- cobalt lead hydride CoPbH3 (Cmcm), at 4 GPa: GGA-PBE calculated band gap 0.00 eV
- RhCuAl4 intermetallic (I422), -1% [110] uniaxial strain: rSCAN calculated band gap 0.00 eV
- gallium scandium indium nitride Ga2ScInN4 (R3m): GGA-PBEsol calculated band gap 1.02 eV
- CN2Nb2Ti (P-3m1): r²SCAN+rVV10 calculated band gap 0.00 eV
- AsCuO (Pnma): r²SCAN calculated band gap 0.00 eV
- zirconium titanium nitride ZrTiN2 (P4/mmm), -0.5% equibiaxial strain in (110): GGA-PBE calculated band gap 0.00 eV
- sodium sulfide NaS2 (P-3m1): PBE+D3(BJ) calculated band gap 0.00 eV
- CaMg2Bi2 (P-3m1): HSE06@PBE calculated band gap 1.17 eV
- ClPZn2, sheet: PBE+D3(BJ) calculated band gap 0.18 eV
- HfSeTe (P2/m), -1.2% uniaxial strain along [100]: PBE0 calculated band gap 0.00 eV
- S3Sb2 (R-3m): r²SCAN+D3(BJ) calculated band gap 0.36 eV; vs measured: S3Sb2 (Pnma): band gap 1.62 eV
- B3 MgO, constrained to the ZnO lattice: HSE calculated band gap 5.29 eV; vs measured: unstrained MgO (Fm-3m): band gap 7.8 eV (direct)
- hafnium tin sulfide HfSnS4 (P-3m1): optB88-vdW calculated band gap 1.01 eV
- platinum titanium silicide Pt6TiSi2 (P-6): SCAN calculated band gap 0.00 eV
- BaCaTi2O6 (P4mm), on the lattice of BaSrTi2O6: GGA-PBE calculated band gap 1.65 eV
- clinopyroxene MgGeO3 (C2/c), on the lattice of MgSiO3: GGA-PBE calculated band gap 3.25 eV; vs measured: unstrained MgGeO3 (Pbca): optical gap 5.68 eV (polycrystal, 295 K, diffuse reflectance)